At the SevenNet-0 (machine-learned potential) level, yttrium orthoaluminate (YAlO3) [Imma, orthorhombic] shows a V/N of 10.4 Å^3/atom. Experiment gives YAlO3 (P63/mmc) a volume of 12.34 Å³/atom (diffraction).
According to vdW-DF2, RuCoNi [P21/m] (+1.5% biaxial strain in the (100) plane, other dimensions held) has a D(E) averaged from about 0.2 eV below to about 0.2 eV above E_F of 1.448 states/eV per atom, a spin polarisation in the vicinity of the Fermi level of -16.12 % and a largest atomic spin magnetic moment of 1.230 μB.
According to PBE, Al2Sc5N7 [R-3m, rhombohedral] (remark: doubtful: the gap is so narrow that the bands may be inverted) has a m_e* of 0.30 m_0.
According to LDA, Ti2HfSiO8 [Pm, monoclinic] (+3% strain along [010], no Poisson relaxation) has a strain energy of 13.31 meV/atom and a uniaxial stress σ (positive in tension) of 13.78 GPa.
According to PBE, Co3TaTi2Ge3 [Amm2, orthorhombic] has a theoretical band gap of 0.00 eV.
According to PBEsol, Al8Co4Sc [I4/mmm, tetragonal] (ε_biax = +0.8% in the (110) plane) has an out-of-plane strain ε_⊥ for the (110) orientation of -0.468 %.
According to SevenNet-0 (machine-learned potential), Sn8AuCo [C222, orthorhombic] has a bulk modulus B of 52 GPa.
According to PBEsol, GaAl2As3 [P3m1] (remark: without LO-TO splitting) has a highest optical phonon frequency at Γ of 379 1/cm.
At the PBE level, RuVS4 [P21/c, monoclinic] (at p = 5 GPa) shows a lattice parameter a of 5.700 angstrom, a lattice parameter b of 5.683 angstrom, a c-axis length of 5.686 angstrom, a crystallographic density D_x of 5.053 g/cm^3 and a mean distance to the closest neighbouring atom of 2.250 angstrom.
At the PBEsol level, 2H delafossite copper indium oxide shows a softest optical mode frequency at q = 0 (negative if unstable) of 30.20 1/cm.
According to optB88-vdW, high quartz (silica) (ε_biax = +2.4% in the (10-10) plane) has a strain energy of 9.140 meV/atom and an average of the two in-plane principal stresses (tension taken as positive) of 4.285 GPa.
At the rev-vdW-DF2 level, 1T-niobium ditelluride [P-3m1, trigonal] shows a C13 of 18.38 GPa, a C33 of 39.34 GPa, a C44 of 17.78 GPa and a Poisson's ratio (Hill) of 0.229.
According to LDA, polar orthorhombic zirconia (+2.4% uniaxial strain parallel to [100]) has a theoretical band gap of 3.78 eV. In experiments on unstrained ZrO2 (phase not stated), the band gap is 5.8 eV.
At the LDA level, α-nickel(II) sulfide (ε_biax = +1.2% in the (0001) plane) shows a V/N of 12.6 Å^3/atom. In experiments on unstrained NiS (P63/mmc), the volume is 13.60 Å³/atom (diffraction).
According to PBE, Ba2GeVS6 [P-3m1] has a theoretical band gap of 0.00 eV.
At the r²SCAN level, AlTh2H4 [I4/mcm, tetragonal] shows a V/N of 13.6 Å^3/atom.
At the MACE-MPA-0 (machine-learned potential) level, cubic Laves phase Ir2Y (remark: without LO-TO splitting) shows a highest optical phonon frequency at Γ of 219 1/cm.
At the PBE level, ScTiLa2O6 [P4/mmm, tetragonal] shows a density of states at the Fermi level of 0.355 states/eV per atom.
According to PBEsol, WSnLi2Te6 [R3, rhombohedral] has a theoretical band gap of 0.00 eV.
According to MACE-MPA-0 (machine-learned potential), V4Nb2N3 [C2/m] has a modulus of rigidity (Hill average) of 86.26 GPa, an isotropic Young's modulus in the Voigt–Reuss–Hill (VRH) scheme of 233.3 GPa, a Poisson's ratio (Hill) of 0.352, a longitudinal wave velocity of the polycrystalline aggregate of 7.450 km/s, a shear sound speed (polycrystalline) of 3.556 km/s and an elastic Debye temperature θ_D of 524.9 K.
At the PBE level, AgCu4Al5 [C2/m] (+3.6% uniaxial strain along [010]) shows a D(E) averaged from about 0.2 eV below to about 0.2 eV above E_F of 0.231 states/eV per atom, a strain energy of 7.975 meV/atom and a uniaxial stress σ (positive in tension) of 4.945 GPa.
According to SevenNet-l3i5 (machine-learned potential), GeZrO4 [P4/mmm, tetragonal] (remark: without LO-TO splitting) has a highest optical phonon frequency at Γ of 656 1/cm. Experimentally, GeZrO4 (I41/a) has a highest zone-centre phonon of 802 cm⁻¹ (powder, Raman spectroscopy).
At the PBEsol level, CdHgS2 [P3m1] shows a V/N of 25.2 Å^3/atom.
At the PBEsol level, Al4SnCuO8 [C2/m, monoclinic] shows an average distance from the Cu site to its 6 nearest neighbors of 2.175 angstrom.